According to HSE06, Na2MnGe2Se6 (I4/mcm) has an atomic volume of 28 A^3/atom. Measurements on Na2MnGe2Se6 (I4/mcm) find a volume of 26.19 Å³/atom (153 K, diffraction).
At the revPBE+D3 level, zirconium silicon sulfide (ZrSiS) (P4/nmm) shows an atomic volume of 16 A^3/atom. Experiment gives ZrSiS (P4/nmm) a volume of 16.95 Å³/atom (diffraction).
According to vdW-DF-cx, C15 TaCo2 (Fd-3m) has an atomic volume of 12 A^3/atom. As measured, it has a volume of 12.59 Å³/atom (diffraction).
According to BEEF-vdW, Rh2FeSn (I4/mmm) has an atomic volume of 15 A^3/atom.
At the optB86b-vdW level, beryllium (Be) (P63/mmc) shows an atomic volume of 8 A^3/atom. When it is measured, the volume is 8.11 Å³/atom (diffraction).
At the OFR2 level, NaGe3P3 (Pmc21) shows an atomic volume of 22 A^3/atom. In the lab, it shows a volume of 22.51 Å³/atom (93 K, diffraction).
At the r2SCAN+D3 level, L12 ZrRh3 shows an atomic volume of 15 A^3/atom. In experiments on ZrRh3 (Pm-3m), the volume is 15.06 Å³/atom (diffraction).
At the r²SCAN level, YCu (Pm-3m) shows an atomic volume of 21 A^3/atom.
According to r2SCAN, at 300 K with vibrations, rock-salt yttrium monosulphide has an atomic volume of 21 A^3/atom. Experimentally, it has a volume of 20.65 Å³/atom (diffraction).
At the HSE06+D3 level, CdI2-type nickel ditelluride (remark: D3 may have made this false) shows an atomic volume of 21 A^3/atom. As measured, it has a volume of 22.94 Å³/atom (diffraction).
According to vdW-DF2, titanite-type CaSi2O5 (C2/c) has an atomic volume of 11 A^3/atom. In the lab, CaSi2O5 (C2/c) shows a volume of 10.00 Å³/atom (diffraction).
At the vdW-DF3-opt2 level, columbite-type nickel(II) niobate shows an atomic volume of 11 A^3/atom. In the lab, it shows a volume of 11.16 Å³/atom (diffraction).